We ran r2SCAN meta-GGA on BiGaO3 (Cm) and found that its minimum first-shell distance around O is 1.825 Å and its distance from O to its farthest first-shell neighbor is 1.985 Å.

When SrTe (P6_3/mmc) (-2.4% uniaxial strain along [11-20]) is calculated with DFT (PBEsol), the E_strain is 2.906 meV per atom and the stress along the uniaxial loading direction (positive for tension) is -1.056 GPa.

When Al2AuZr (P4/mmm) is calculated with PET-OMAD-S (machine-learned potential), the cell volume per atom is 17.1 Å³ per atom.

We ran r2SCAN meta-GGA on ordered Al0.5In1.5SSe2 (Cm) and found that its cell volume per atom is 32.2 Å³ per atom.

We ran DFT (PBEsol) on IrLiSe2 (R-3m) (-1.5% biaxial strain in the (11-20) plane) and found that its cell volume per atom is 17.8 Å³ per atom.

We ran MACE-MPA-0 (machine-learned potential) on FeMn2Nb3 (P4/mmm) and found that its bulk modulus K is 210 GPa.

When Ba2Br2CN2 (C2/m) (-1.5% biaxial strain in the (001) plane) is calculated with DFT (PBEsol) (remark: without LO-TO splitting), the highest-frequency Γ mode without LO–TO splitting is 1990 cm^-1.

When ordered SrTe0.25Se0.75 (P4/mmm) is calculated with r2SCAN meta-GGA, the enthalpy of formation is -2.27 eV per atom.

When N4NbTiZr2 (Pmm2) is calculated with GAM, the enthalpy of formation is -0.84 eV per atom.

We ran r2SCAN meta-GGA on GaHfIrMg (F-43m) and found that its lattice parameter a is 6.439 Å, its calculated density is 11.56 g cm⁻³ and its nearest-neighbor distance averaged over all atoms is 2.788 Å.

When rhombohedral BiFeO3 (R3c) (-2% biaxial strain in the (0001) plane) is calculated with DFT (PBEsol), the cell volume per atom is 11.8 Å³ per atom. Experiment gives unstrained BiFeO3 (R3c) a volume of 12.47 Å³/atom (295 K, diffraction).

When GaAl2P3 (P3m1) (-2.4% uniaxial strain along [0001]) is calculated with DFT (PBEsol), the cell volume per atom is 20.0 Å³ per atom.